First-principles data

| formula | symmetry | system | functional | remark | result | expt. |
|---|---|---|---|---|---|---|
| Ga3InBSb5 | No. 160 | - | DFT-r2SCAN | - | unit-cell edge length a 4.277 Å; unit-cell edge length c 52.90 Å; calculated density 5.608 g cm⁻³; average nearest-neighbor distance 2.568 Å | - |
| BiSn2Pd8 | No. 12 | +0.8% uniaxial strain along [100] | DFT-r2SCAN | - | unit-cell edge length a 14.92 Å; unit-cell edge length b 4.070 Å; unit-cell edge length c 6.479 Å; calculated density 11.51 g cm⁻³; average nearest-neighbor distance 2.689 Å; minimum distance from Sn to its nearest neighbors 2.667 Å | - |
| La2NiSb | Pnma | +2% uniaxial strain along [001] | DFT-r2SCAN | - | unit-cell edge length a 8.228 Å; unit-cell edge length b 4.564 Å; unit-cell edge length c 11.98 Å; calculated density 6.768 g cm⁻³; average nearest-neighbor distance 2.729 Å; minimum distance from La to its nearest neighbors 2.733 Å | La2NiSb (Pnma): a = 8.256, b = 4.522, c = 11.955 Å (powder and single-crystal X-ray diffraction, on the paper's own axes) |
| AgCNSe | No. 58 | -2.4% biaxial strain in the (010) plane | DFT-r2SCAN | - | unit-cell edge length a 7.095 Å; unit-cell edge length b 11.52 Å; unit-cell edge length c 4.229 Å; calculated density 4.090 g cm⁻³; average nearest-neighbor distance 1.581 Å; minimum distance from N to its nearest neighbors 1.170 Å | - |
| ZnCd5MgTe7 | No. 160 | +1% uniaxial strain along [11-20] | DFT-r2SCAN | - | unit-cell edge length a 4.577 Å; unit-cell edge length c 78.55 Å; calculated density 5.363 g cm⁻³; average nearest-neighbor distance 2.789 Å; minimum distance from Te to its nearest neighbors 2.653 Å; first-shell Te bond distance (max.) 2.840 Å | - |
| Se3Te2 | Cc | +3.6% biaxial strain in the (001) plane | rev-vdW-DF2 | - | unit-cell edge length a 9.061 Å; unit-cell edge length b 14.20 Å; unit-cell edge length c 6.611 Å; calculated density 4.453 g cm⁻³; average nearest-neighbor distance 2.515 Å; minimum distance from Se to its nearest neighbors 2.445 Å | - |
| TaTi5Sb2 | No. 115 | -2% uniaxial strain along [001] | DFT-r2SCAN | - | unit-cell edge length a 5.233 Å; unit-cell edge length c 5.142 Å; calculated density 7.830 g cm⁻³; average nearest-neighbor distance 2.666 Å; minimum distance from Ti to its nearest neighbors 2.571 Å; first-shell Ti bond distance (max.) 3.231 Å | - |
| KMnCl3 | Pm-3m | at 2 GPa | DFT-HSE06 | - | unit-cell edge length a 4.954 Å; calculated density 2.738 g cm⁻³; average nearest-neighbor distance 2.682 Å; minimum distance from Cl to its nearest neighbors 2.477 Å; first-shell Cl bond distance (max.) 2.477 Å; relative volume change -5.067 % | KMnCl3 (tetragonal perovskite) at ambient pressure: density = 2.67 g/cm³ (flotation in toluene) |
| MnH2 | No. 139 | at 10 GPa | DFT-PBEsol | not the ground state | unit-cell edge length a 2.771 Å; unit-cell edge length c 3.922 Å; calculated density 6.281 g cm⁻³; average nearest-neighbor distance 1.697 Å; minimum distance from H to its nearest neighbors 1.697 Å; first-shell H bond distance (max.) 1.697 Å | - |
| Au2PSe | No. 166 | - | DFT-PBEsol | - | unit-cell edge length a 3.711 Å; unit-cell edge length c 18.29 Å; calculated density 11.51 g cm⁻³; average nearest-neighbor distance 2.592 Å | - |
| VB2F8 | No. 12 | - | r²SCAN+D3(BJ) | - | unit-cell edge length a 9.380 Å; unit-cell edge length b 5.679 Å; unit-cell edge length c 4.856 Å; calculated density 2.953 g cm⁻³; average nearest-neighbor distance 1.460 Å; β angle of the conventional unit cell 102.6 deg | - |
| CF5NS2 | No. 2 | -1% biaxial strain in the (100) plane | HSE06+D3 | - | unit-cell edge length a 4.872 Å; unit-cell edge length b 7.252 Å; unit-cell edge length c 7.864 Å; calculated density 2.228 g cm⁻³; average nearest-neighbor distance 1.492 Å; minimum distance from C to its nearest neighbors 1.216 Å | CF5NS2 (P-1): a = 4.851, b = 7.407, c = 7.946 Å (single crystal, low-temperature single-crystal X-ray diffraction, on the paper's own axes) |
| Y2ZnGeN4 | No. 121 | - | DFT-PBEsol | - | unit-cell edge length a 4.947 Å; unit-cell edge length c 9.496 Å; calculated density 5.315 g cm⁻³; average nearest-neighbor distance 2.014 Å | - |
| Rh3IrMo8Nb4 | No. 8 | +3% biaxial strain in the (001) plane | DFT-r2SCAN | - | unit-cell edge length a 10.35 Å; unit-cell edge length b 10.32 Å; unit-cell edge length c 7.106 Å; calculated density 10.33 g cm⁻³; average nearest-neighbor distance 2.589 Å; minimum distance from Mo to its nearest neighbors 2.471 Å | - |
| In2La6C | No. 225 | at 1.5 GPa | DFT-r2SCAN | - | unit-cell edge length a 10.22 Å; calculated density 6.692 g cm⁻³; average nearest-neighbor distance 2.762 Å; minimum distance from C to its nearest neighbors 2.518 Å; first-shell C bond distance (max.) 2.518 Å; relative volume change -3.629 % | - |
| AuCl3 | No. 14 | at 0.5 GPa | r²SCAN+D3(BJ) | - | unit-cell edge length a 6.368 Å; unit-cell edge length b 10.89 Å; unit-cell edge length c 6.216 Å; calculated density 5.036 g cm⁻³; average nearest-neighbor distance 2.283 Å; minimum distance from Cl to its nearest neighbors 2.258 Å | AuCl3 (P21/c): a = 6.57, b = 11.04, c = 6.44 Å (X-ray cell quoted from Acta Cryst. 11, on the paper's own axes); AuCl3 (P21/c) at ambient pressure: density = 4.67 g/cm³ |
| PdCeAs2 | No. 129 | - | DFT-PBEsol | - | unit-cell edge length a 3.975 Å; unit-cell edge length c 9.781 Å; calculated density 8.518 g cm⁻³; average nearest-neighbor distance 2.742 Å | - |
| Ni3B2 | No. 71 | +2% uniaxial strain along [001] | DFT-r2SCAN | - | unit-cell edge length a 3.004 Å; unit-cell edge length b 4.428 Å; unit-cell edge length c 6.374 Å; calculated density 7.744 g cm⁻³; average nearest-neighbor distance 1.960 Å; minimum distance from Ni to its nearest neighbors 2.008 Å | unstrained Ni3B2 (phase not stated): density = 7.5 g/cm³ (pycnometric) |
| Sn4Zn2S3Se3 | C2/m | at 1.5 GPa | DFT-r2SCAN | - | unit-cell edge length a 20.68 Å; unit-cell edge length b 3.911 Å; unit-cell edge length c 7.158 Å; calculated density 5.693 g cm⁻³; average nearest-neighbor distance 2.708 Å; minimum distance from S to its nearest neighbors 2.483 Å | - |
| ZnRu3Hf4 | No. 123 | - | DFT-r2SCAN | - | unit-cell edge length a 3.235 Å; unit-cell edge length c 13.04 Å; calculated density 13.17 g cm⁻³; average nearest-neighbor distance 2.798 Å; minimum distance from Ru to its nearest neighbors 2.788 Å; first-shell Ru bond distance (max.) 2.811 Å | - |
| W3TaC2N2 | No. 8 | +1.6% uniaxial strain along [001] | DFT-r2SCAN | - | unit-cell edge length a 7.565 Å; unit-cell edge length b 2.910 Å; unit-cell edge length c 7.738 Å; calculated density 15.40 g cm⁻³; average nearest-neighbor distance 2.189 Å; minimum distance from C to its nearest neighbors 2.189 Å | - |
| BaNa2GeSSe3 | Cm | - | DFT-HSE06 | - | unit-cell edge length a 8.064 Å; unit-cell edge length b 10.80 Å; unit-cell edge length c 6.428 Å; calculated density 3.966 g cm⁻³; average nearest-neighbor distance 2.528 Å; β angle of the conventional unit cell 128.3 deg | - |
| Al3Ru4Ti | No. 69 | - | DFT-r2SCAN | - | unit-cell edge length a 6.021 Å; unit-cell edge length b 6.022 Å; unit-cell edge length c 11.97 Å; calculated density 8.156 g cm⁻³; average nearest-neighbor distance 2.591 Å | - |
| SbIn3S4Te2 | No. 8 | +1.6% uniaxial strain along [001] | DFT-HSE06 | - | unit-cell edge length a 13.15 Å; unit-cell edge length b 7.619 Å; unit-cell edge length c 8.407 Å; calculated density 4.220 g cm⁻³; average nearest-neighbor distance 2.535 Å; minimum distance from Te to its nearest neighbors 2.723 Å | - |